Benchmark for NaCaIrH6 (F-43m)

Lattice constant a. Calculations give 7.175 Å with DFT-r2SCAN. Experiment gives 7.23 Å (powder diffraction).